First-principles data

## CoCuRuTi in Pmmm
MS2 results
electronic DOS in a window of about ±0.2 eV centered on the Fermi energy: 0.518 states/eV per atom
mean magnitude of the group velocity on the Fermi surface: 4.248 10⁵ m/s
spin polarization near E_F: -36.36 %
maximum spin magnetic moment on a single atom: 1.389 Bohr magnetons

## InMn4Zr in F-43m, parallel magnetic moments
HSEsol results
electronic DOS in a window of about ±0.2 eV centered on the Fermi energy: 0.356 states/eV per atom
spin polarization near E_F: 35.60 %
maximum spin magnetic moment on a single atom: 3.459 Bohr magnetons

## Ga3InNPSb2 in Pmm2, at the lattice parameters of InGa3PNAs2
r²SCAN-L results
electronic DOS in a window of about ±0.2 eV centered on the Fermi energy: 0.186 states/eV per atom

## Cu2Sb-type AlGeMn, -0.5% [100] uniaxial strain
TASK results
electronic DOS in a window of about ±0.2 eV centered on the Fermi energy: 0.411 states/eV per atom
spin polarization near E_F: -27.54 %
maximum spin magnetic moment on a single atom: 3.144 Bohr magnetons
measured: unstrained AlGeMn (P4/nmm): ordered moment 1.4 μB (powder, for Mn, neutron diffraction)

## AgK2 in P6/mmm
LDA results
electronic DOS in a window of about ±0.2 eV centered on the Fermi energy: 0.386 states/eV per atom
mean magnitude of the group velocity on the Fermi surface: 6.927 10⁵ m/s

## FeGaMnW in F-43m
r2SCAN results
electronic DOS in a window of about ±0.2 eV centered on the Fermi energy: 0.088 states/eV per atom
Voigt–Reuss–Hill shear modulus: 147.2 GPa
E_VRH: 373.7 GPa
single-crystal elastic constant C11: 441.4 GPa
single-crystal elastic constant C12: 183.9 GPa
single-crystal elastic constant C44: 161.0 GPa

## SeTeZr in C2/m, +0.8% [010] uniaxial strain
rev-vdW-DF2 results
electronic DOS in a window of about ±0.2 eV centered on the Fermi energy: 0.172 states/eV per atom
ΔE vs. the undeformed cell: 0.347 meV atom⁻¹
σ_uniaxial (tensile > 0): 0.587 GPa

## HgKRbSb in P-3m1
LAK results
electronic DOS in a window of about ±0.2 eV centered on the Fermi energy: 0.577 states/eV per atom

## In3Se4 in R-3m, -3.6% [1-100] uniaxial strain
r²SCAN+D3(BJ) results
electronic DOS in a window of about ±0.2 eV centered on the Fermi energy: 0.157 states/eV per atom
ΔE vs. the undeformed cell: 8.777 meV atom⁻¹
σ_uniaxial (tensile > 0): -3.018 GPa

## AsCu3S2Se2 in Fmm2, (100) in-plane biaxial strain of +2.4%
r2SCAN results
electronic DOS in a window of about ±0.2 eV centered on the Fermi energy: 0.231 states/eV per atom
ΔE vs. the undeformed cell: 9.222 meV atom⁻¹
⟨σ_∥⟩ (tension positive): 3.124 GPa

## FeRu4In5 in P4/mmm, at 10 GPa
r2SCAN results
electronic DOS in a window of about ±0.2 eV centered on the Fermi energy: 0.839 states/eV per atom
spin polarization near E_F: -25.98 %
maximum spin magnetic moment on a single atom: 2.395 Bohr magnetons

## Mo4AlGeC2 in P-6m2
r²SCAN+rVV10 results
electronic DOS in a window of about ±0.2 eV centered on the Fermi energy: 0.532 states/eV per atom

## TaNbSn4 in I422, +4.5% biaxial strain in the (110) plane
r2SCAN results
electronic DOS in a window of about ±0.2 eV centered on the Fermi energy: 0.588 states/eV per atom
ΔE vs. the undeformed cell: 55.95 meV atom⁻¹
⟨σ_∥⟩ (tension positive): 7.714 GPa

## ordered Mg0.875Cd0.125 in P-6m2
OFR2 results
remark: doubtful
electronic DOS in a window of about ±0.2 eV centered on the Fermi energy: 0.301 states/eV per atom

## NbCoNiAl in F-43m, -0.5% biaxial strain in the (001) plane
revTPSS results
electronic DOS in a window of about ±0.2 eV centered on the Fermi energy: 0.812 states/eV per atom
mean magnitude of the group velocity on the Fermi surface: 2.494 10⁵ m/s
spin polarization near E_F: -47.57 %
maximum spin magnetic moment on a single atom: 0.863 Bohr magnetons
ΔE vs. the undeformed cell: 0.072 meV atom⁻¹
⟨σ_∥⟩ (tension positive): -0.379 GPa

## Mn2CoGe in F-43m, at 12 GPa
r2SCAN results
remark: doubtful
electronic DOS in a window of about ±0.2 eV centered on the Fermi energy: 0.463 states/eV per atom
mean magnitude of the group velocity on the Fermi surface: 2.602 10⁵ m/s
spin polarization near E_F: 99.78 %
maximum spin magnetic moment on a single atom: 3.208 Bohr magnetons

## Pd5Sn2 in P4/mmm
WC results
electronic DOS in a window of about ±0.2 eV centered on the Fermi energy: 0.179 states/eV per atom

## Hg2Sb2Zn in P3m1
PBEsol results
electronic DOS in a window of about ±0.2 eV centered on the Fermi energy: 0.395 states/eV per atom

## B6NbZr2 in R-3m
LAK results
electronic DOS in a window of about ±0.2 eV centered on the Fermi energy: 0.195 states/eV per atom

## AuBa4Ni in C2/m
LDA results
electronic DOS in a window of about ±0.2 eV centered on the Fermi energy: 0.637 states/eV per atom

## Bi2GaPb in Fm-3m, at the lattice parameters of GaSnBi2
HSE06 results
remark: doubtful
electronic DOS in a window of about ±0.2 eV centered on the Fermi energy: 0.548 states/eV per atom
mean magnitude of the group velocity on the Fermi surface: 11.21 10⁵ m/s

## NiSi2Ti2 in P4/mbm
HSE12+SOC results
electronic DOS in a window of about ±0.2 eV centered on the Fermi energy: 0.287 states/eV per atom

## AlNb2TaV2 in C2/m, shear strain of +1.5% between the [001] and [010] directions
SOGGA results
electronic DOS in a window of about ±0.2 eV centered on the Fermi energy: 0.940 states/eV per atom
ΔE vs. the undeformed cell: 0.822 meV atom⁻¹
shear stress τ: 1.129 GPa

## GeSc5Te4 in I4/m, shear strain of +4.5% between the [100] and [001] directions
PBEsol results
electronic DOS in a window of about ±0.2 eV centered on the Fermi energy: 0.614 states/eV per atom
ΔE vs. the undeformed cell: 3.950 meV atom⁻¹
shear stress τ: 1.164 GPa